MACE-MPA-0 (machine-learned potential) gives Cd1 Mg6 Rh8 Zn1 in Cmmm an incompressibility of 113 GPa.
GGA-PBEsol predicts that Ag2 Ba1 Bi1 Sb1 Sr1 in Imm2 has an E_form of -0.70 eV atom⁻¹.
PET-OMat-S (machine-learned potential) predicts that H6 Rh1 Y1 in R-3m has a GH of 38.73 GPa, a VRH-averaged elastic modulus E of 97.40 GPa, a C11 of 137.4 GPa, a C12 of 34.40 GPa, a C13 of 36.39 GPa and a C33 of 115.0 GPa.
optB88-vdW gives In1 Li4 Sc3 Te8 in C2/m an average volume per atom of 26.4 A^3/atom.
LC-ωPBE predicts that Cl6 K1 Na1 Sr2 in R3 has a calculated minimum direct band gap of 12.03 eV.
MS0 predicts that AmCl3 (americium(III) chloride) in P6_3/m has a net magnetic moment μ of 1.50 μB per atom.
r²SCAN predicts that Au1 C4 Cu1 Rb2 in P4/mmm has an a of 4.497 angstrom, a lattice parameter c of 10.11 angstrom, a mass density of 3.895 g cm⁻³ and a mean nearest-neighbour distance of 1.904 angstrom.
r²SCAN gives TiTa7 in P4/mmm an a of 4.675 angstrom, a lattice parameter c of 6.582 angstrom, a mass density of 15.17 g cm⁻³ and a mean nearest-neighbour distance of 2.855 angstrom.
rev-vdW-DF2 predicts that Nb1 S1 Se1 in R-3m has a density of states within about 0.2 eV of the Fermi energy of 0.619 states/eV per atom.
MACE-MPA-0 (machine-learned potential) predicts that Cr2 O8 Sr3 in R-3m (-0.75% [0001] uniaxial strain) has an average volume per atom of 14.5 A^3/atom. Measurements on unstrained Cr2 O8 Sr3 (R-3m) find a volume of 13.89 Å³/atom (diffraction).
r2SCAN+rVV10 gives Bi4 Ge1 S7 in Cm an average volume per atom of 24.8 A^3/atom.
HSE gives Bi1 Hg1 P1 in R3m (remark: doubtful: it relaxed to a cell whose proportions differ from the given one's by over 8%) a GH of 7.55 GPa, a VRH-averaged elastic modulus E of 19.36 GPa, a C11 of 54.31 GPa, a C12 of 15.70 GPa, a C13 of 9.58 GPa and a C33 of 8.85 GPa.
vdW-DF2 gives Ca4ZnCu5Al2 in Amm2 a calculated energy gap of 0.00 eV.
GGA-PBEsol gives Ag3 Cu2 Sc3 in P-62m an E_form of -0.26 eV atom⁻¹.
MACE-MPA-0 (machine-learned potential) gives Al3 Co1 Pt1 Rh3 in P4mm a lowest zone-center optical phonon frequency (negative if imaginary) of 74.98 1/cm.
HSE gives Mo1 N2 Zn1 in P6_3mc a calculated minimum direct band gap of 2.045 eV.